Compound & Space group & Case & Method & Result & observed \\
\hline
alpha-aluminum phosphate & - & - & GGA-PBEsol & lattice constant a 4.987 Å; lattice constant c 11.03 Å; density 2.557 g/cm³; mean distance to the nearest neighbour 1.570 Å; shortest distance from Al to another atom 1.743 Å & a = 4.941, c = 10.94 Å (berlinite (alpha)), density 2.59 g/cm³ (hexagonal, 298 K) \\
Ba2 Cu1 O6 Te1 & I4/mmm & +1% biaxial strain in the (110) plane & GGA-PBEsol & lattice constant a 5.656 Å; lattice constant c 8.403 Å; density 6.941 g/cm³; mean distance to the nearest neighbour 2.129 Å; shortest distance from O to its first shell of neighbours 1.929 Å; longest distance from O to its first shell of neighbours 2.080 Å & - \\
Ge5 Si3 Sn2 & C2 & -1% uniaxial strain along [100] & GGA-PBEsol & lattice constant a 12.69 Å; lattice constant b 5.780 Å; lattice constant c 9.016 Å; density 4.806 g/cm³; mean distance to the nearest neighbour 2.441 Å; shortest distance from Sn to its first shell of neighbours 2.612 Å & - \\
Al2 Ga2 Sr1 & Imm2 & - & GGA-PBEsol & lattice constant a 4.369 Å; lattice constant b 4.457 Å; lattice constant c 10.93 Å; density 4.385 g/cm³; mean distance to the nearest neighbour 2.740 Å & - \\
Dy1 Y1 & P-6m2 & - & LDA & lattice constant a 3.479 Å; lattice constant c 5.501 Å; density 7.242 g/cm³; mean distance to the nearest neighbour 3.406 Å; shortest distance from Dy to its first shell of neighbours 3.406 Å; longest distance from Dy to its first shell of neighbours 3.479 Å & - \\
As5 Cr3 K1 O19 & Cm & - & PBE+U & lattice constant a 9.285 Å; lattice constant b 14.51 Å; lattice constant c 6.480 Å; β of the conventional cell 101.3 ° & - \\
Ga4 In1 N5 & R3m & - & LDA & lattice constant a 3.217 Å; lattice constant c 39.70 Å; density 6.493 g/cm³; mean distance to the nearest neighbour 1.939 Å; shortest distance from In to its first shell of neighbours 2.063 Å; longest distance from In to its first shell of neighbours 2.148 Å & - \\
Cr4 Lu1 Si2 & Pnnm & - & GGA-PBE & lattice constant a 6.530 Å; lattice constant b 7.548 Å; lattice constant c 4.011 Å & - \\
chalcopyrite silver aluminum telluride & - & +2.25% biaxial strain in the (001) plane & GGA-PBE & lattice constant a 6.553 Å; lattice constant c 11.88 Å; density 5.079 g/cm³; mean distance to the nearest neighbour 2.712 Å; shortest distance from Te to its first shell of neighbours 2.669 Å; longest distance from Te to its first shell of neighbours 2.839 Å & unstrained AgAlTe2 (chalcopyrite, I-42d): a = 6.309, c = 11.85 Å (298 K) \\
palladium dioxide (PdO$_{2}$) & P4$_{2}$/mnm & at 8 GPa & GGA-PBE & lattice constant a 4.514 Å; lattice constant c 3.182 Å; density 7.090 g/cm³; mean distance to the nearest neighbour 1.971 Å; shortest distance from O to its first shell of neighbours 1.971 Å; longest distance from O to its first shell of neighbours 2.006 Å & PdO2 (P42/mnm) at ambient pressure: a = 4.483, c = 3.101 Å (powder); PdO2 (rutile, P42/mnm) at ambient pressure: density 7.44 g/cm³ (powder, pycnometric) \\
Ge2 Pb1 Sn1 & Pmm2 & +1.6% uniaxial strain along [001] & GGA-PBE & lattice constant a 4.311 Å; lattice constant b 4.477 Å; lattice constant c 6.566 Å; density 6.175 g/cm³; mean distance to the nearest neighbour 2.660 Å; shortest distance from Sn to its first shell of neighbours 2.715 Å & - \\
N2 O3 Zr3 & Cmc2$_{1}$ & - & GGA-PBEsol & lattice constant a 3.954 Å; lattice constant b 10.70 Å; lattice constant c 10.73 Å; density 5.118 g/cm³; mean distance to the nearest neighbour 2.072 Å; shortest distance from O to its first shell of neighbours 2.046 Å & - \\
La2 Lu1 O6 Y1 & Pm & -1.5% uniaxial strain along [100] & GGA-PBE & lattice constant a 5.848 Å; lattice constant b 3.781 Å; lattice constant c 6.686 Å; density 7.164 g/cm³; mean distance to the nearest neighbour 2.267 Å; shortest distance from Lu to its first shell of neighbours 2.190 Å & - \\
Mn2SSe & C2/m & -0.8% uniaxial strain along [001] & GGA-PBEsol & lattice constant a 6.310 Å; lattice constant b 3.663 Å; lattice constant c 6.292 Å; density 5.358 g/cm³; mean distance to the nearest neighbour 2.537 Å; shortest distance from S to its first shell of neighbours 2.509 Å & - \\
yttrium oxyorthogermanate (Y$_{2}$GeO$_{5}$) & C2/c & -1.2% biaxial strain in the (100) plane & GGA-PBEsol & lattice constant a 14.95 Å; lattice constant b 6.718 Å; lattice constant c 10.27 Å; density 5.013 g/cm³; mean distance to the nearest neighbour 1.916 Å; shortest distance from Y to its first shell of neighbours 2.185 Å & Y2GeO5 (C2/c): b = 6.829 Å (300 K, powder XRD, on the paper's own axes); unstrained Y2GeO5 (phase not stated): density 4.83 g/cm³ \\
Ca1 Cl1 F1 & P6$_{3}$/mmc & +0.75% uniaxial strain along [1-100] & GGA-PBE & lattice constant a 3.942 Å; lattice constant c 8.402 Å; density 2.795 g/cm³; mean distance to the nearest neighbour 2.536 Å; shortest distance from F to its first shell of neighbours 2.267 Å; longest distance from F to its first shell of neighbours 2.272 Å & - \\
Cd1 F6 Na1 V1 & P-31c & - & PBE+U & lattice constant a 5.555 Å; lattice constant c 9.425 Å & - \\
Hf2 Se6 Ti1 & - & nanosheet, +1% uniaxial strain along a shortest lattice vector & r²SCAN & lattice constant a 3.745 Å; lattice constant b 19.20 Å; mean distance to the nearest neighbour 2.614 Å; height between the outermost atoms 3.135 Å; shortest distance from Hf to its first shell of neighbours 2.639 Å; longest distance from Hf to its first shell of neighbours 2.681 Å & - \\
β-NaFeO2-type magnesium silicon nitride & - & +1.6% biaxial strain in the (001) plane & GGA-PBE & lattice constant a 5.394 Å; lattice constant b 6.599 Å; lattice constant c 4.982 Å; density 3.012 g/cm³; mean distance to the nearest neighbour 1.847 Å; shortest distance from Mg to its first shell of neighbours 2.097 Å & MgSiN2 (Pna21): a = 5.272, b = 6.473, c = 4.986 Å (300 K, time-of-flight neutron powder diffraction, on the paper's own axes); unstrained MgSiN2 (Pna21): density 3.12 g/cm³ (X-ray density, X-ray powder diffraction) \\
Mo1 Se3 Ta1 Te1 & P3m1 & - & rev-vdW-DF2 & lattice constant a 3.431 Å; lattice constant c 13.23 Å; density 7.897 g/cm³; mean distance to the nearest neighbour 2.609 Å; shortest distance from Se to its first shell of neighbours 2.567 Å; longest distance from Se to its first shell of neighbours 2.581 Å & - \\
In1 N2 Sc1 & R3m & - & GGA-PBE & lattice constant a 3.526 Å; lattice constant c 17.09 Å; density 5.084 g/cm³; mean distance to the nearest neighbour 2.126 Å & - \\
Li2W2O7 & P-1 & -1% biaxial strain in the (001) plane & r²SCAN & lattice constant a 5.023 Å; lattice constant b 6.973 Å; lattice constant c 8.419 Å; density 6.070 g/cm³; mean distance to the nearest neighbour 1.830 Å; shortest distance from O to its first shell of neighbours 1.738 Å & Li2W2O7 (P-1): a = 5.056, b = 7.05, c = 8.29 Å (single crystal, single-crystal X-ray diffraction, on the paper's own axes) \\
In2Ga2SeTe3 & Fmm2 & - & GGA-PBEsol & lattice constant a 6.571 Å; lattice constant b 11.49 Å; lattice constant c 11.61 Å; density 6.295 g/cm³; mean distance to the nearest neighbour 2.738 Å & - \\
Al2 C1 Nb3 Ni1 & Fd-3m & - & GGA-PBE & lattice constant a 11.70 Å & - \\
Sc2Ge2Te5 & P-3m1 & +1.6% biaxial strain in the (0001) plane & rev-vdW-DF2 & lattice constant a 4.236 Å; lattice constant c 16.87 Å; density 5.532 g/cm³; mean distance to the nearest neighbour 2.932 Å; shortest distance from Sc to its first shell of neighbours 2.855 Å; longest distance from Sc to its first shell of neighbours 3.083 Å & - \\
Cd3 Se2 Te2 Zn1 & Cmm2 & -0.75% uniaxial strain along [010] & LDA & lattice constant a 8.628 Å; lattice constant b 8.626 Å; lattice constant c 6.131 Å; density 5.937 g/cm³; mean distance to the nearest neighbour 2.557 Å; shortest distance from Cd to its first shell of neighbours 2.625 Å & - \\
La5 Pb3 & P6$_{3}$/mcm & -1.2% biaxial strain in the (0001) plane & r²SCAN & lattice constant a 9.470 Å; lattice constant c 7.213 Å; density 7.802 g/cm³; mean distance to the nearest neighbour 3.306 Å; shortest distance from La to its first shell of neighbours 3.267 Å; longest distance from La to its first shell of neighbours 4.263 Å & - \\
Li2 O6 Ti1 W1 & R3 & at 6 GPa & GGA-PBEsol & lattice constant a 5.003 Å; lattice constant c 13.64 Å; density 5.755 g/cm³; mean distance to the nearest neighbour 1.876 Å; shortest distance from Li to its first shell of neighbours 2.023 Å; longest distance from Li to its first shell of neighbours 2.164 Å & - \\
vanadium pentoxide (V$_{2}$O$_{5}$) & I4/mmm & - & GGA-PBEsol & lattice constant a 4.923 Å; lattice constant c 8.730 Å; density 2.854 g/cm³; mean distance to the nearest neighbour 1.772 Å & V2O5 (Pmmn): density 3.4 g/cm³ (given as relative density) \\
Bi1 O6 Pb2 Ta1 & Pmm2 & at 3 GPa & rev-vdW-DF2 & lattice constant a 3.941 Å; lattice constant b 7.915 Å; lattice constant c 5.172 Å; density 9.267 g/cm³; mean distance to the nearest neighbour 2.086 Å; shortest distance from Bi to its first shell of neighbours 2.208 Å & - \\
Mo1 S4 Sn1 & P3m1 & - & rev-vdW-DF2 & lattice constant a 3.473 Å; lattice constant c 11.72 Å; density 4.653 g/cm³; mean distance to the nearest neighbour 2.502 Å; shortest distance from Sn to its first shell of neighbours 2.537 Å; longest distance from Sn to its first shell of neighbours 2.539 Å & - \\
Al5 Au2 & I4/mmm & at 8 GPa & GGA-PBE & lattice constant a 2.890 Å; lattice constant c 26.17 Å; density 8.038 g/cm³; mean distance to the nearest neighbour 2.762 Å; mean distance from the Al site to its 12 nearest neighbours 2.814 Å & - \\